{"formula": "corundum-type titanium(III) oxide", "sg": "R-3c, rhombohedral", "xc": "GFN1-xTB (tight binding)", "V/N [Å³/atom]": 9, "expt.": "volume 10.44 Å³/atom (diffraction)"}
{"formula": "Al2GeSiO7", "sg": "Cm, monoclinic", "xc": "mBJ", "effective mass of electrons [mₑ]": 0.54}
{"formula": "Mn-Co-Ni compound Mn2Co5Ni", "sg": "P4/mmm, tetragonal", "xc": "PET-OMat-S (machine-learned potential)", "VRH shear modulus G [GPa]": 104.7, "isotropic Young's modulus in the Voigt–Reuss–Hill (VRH) scheme [GPa]": 240.9, "elastic tensor component C11 [GPa]": 302.2, "elastic tensor component C12 [GPa]": 6.73, "elastic tensor component C13 [GPa]": 66.69, "elastic tensor component C33 [GPa]": 165.8}
{"formula": "Ir-Ni-Ru-Al compound Ir2NiRuAl4", "sg": "Cmmm, orthorhombic", "xc": "DFT-PBEsol", "formation energy [eV per atom]": -0.8}
{"formula": "zirconium titanium niobium nitride (ZrTiNb2N4)", "sg": "R3m, rhombohedral", "case": "biaxial ε∥ = -2%, (0001) plane", "xc": "PET-OMat-S (machine-learned potential)", "V/N [Å³/atom]": 11}
{"formula": "In4As3N", "sg": "P-43m, cubic", "xc": "rVV10", "remark": "doubtful", "N(E) within ~0.2 eV of EF [states/eV per atom]": 0.131}
{"formula": "Si3CGe2", "sg": "P3m1, trigonal", "case": "biaxial ε∥ = -1%, (10-10) plane", "xc": "GFN1-xTB (tight binding)", "N(E) within ~0.2 eV of EF [states/eV per atom]": 0.071, "total energy per atom referenced to zero strain [meV/atom]": -11.12, "mean in-plane stress (negative in compression) [GPa]": 1.248}
{"formula": "indium scandium nitride (InScN2)", "sg": "P3m1, trigonal", "xc": "MACE-MPA-0+D3(BJ) (machine-learned potential)", "V/N [Å³/atom]": 15}